First-principles data

| Compound | Space group | System | Method | Volume [Å³ per atom] | experimental value |
|---|---|---|---|---|---|
| magnesium lead oxide MgPbO$_2$ | P4mm, No. 99 | - | LDA | 16.1 | - |
| Li$_4$GeO$_4$ | P$\bar{1}$, No. 2 | - | PET-OMat-S (machine-learned potential) | 10.1 | Li4GeO4 (Cmcm): volume 9.60 Å³/atom (diffraction) |
| ordered InP$_{0.5}$As$_{0.5}$ | I$\bar{4}$2d, No. 122 | - | GFN1-xTB (tight binding) | 27.2 | - |
| Zr3Mo2VN6 | P3m1 | - | SevenNet-l3i5 (machine-learned potential) | 11.2 | - |
| CsBa$_2$PCl$_2$ | P$\bar{6}$m2, No. 187 | - | PET-OMat-S (machine-learned potential) | 38.4 | - |
| Rb2CuSbCl6 | P-3m1 | at 3 GPa | MACE-MPA-0 (machine-learned potential) | 25.9 | - |
| MnAgRb2F6 | #225 | - | PET-OMat-S (machine-learned potential) | 16.8 | - |
| VFePt3Ni3 | P-4m2 | - | PBE | 13.2 | - |
| Co-Cu-Sn compound CoCuSn$_2$ | Pnnm, No. 58 | - | RPBE | 18.5 | - |
| scandium zinc indium oxide Sc$_3$Zn$_2$InO$_8$ | Cm, No. 8 | - | PBE | 12.9 | - |
| zirconium aluminum carbide Zr$_2$Al$_3$C$_4$ | P6$_3$/mmc, No. 194 | uniaxial strain ∥ [11$\bar{2}$0]: +2% | PBE | 12.2 | - |
| ordered Sn$_{0.5}$Ge$_{0.5}$ | Imm2, No. 44 | uniaxial strain ∥ [010]: -2% | PBEsol | 28.3 | - |
| iridium nickel silicide IrNiSi$_2$ | P4mm, No. 99 | - | PBEsol | 12.6 | - |
| kappa-carbide Co$_3$AlC | - | - | PBE | 10.3 | - |
| Sr4Cr6SO16 | C2 | - | PBE+U | 17.5 | - |
| zirconium molybdenum aluminum nitride Zr$_3$Mo$_2$AlN$_6$ | P3m1, No. 156 | uniaxial strain ∥ [0001]: -1.5% | PET-OMAD-S (machine-learned potential) | 10.6 | - |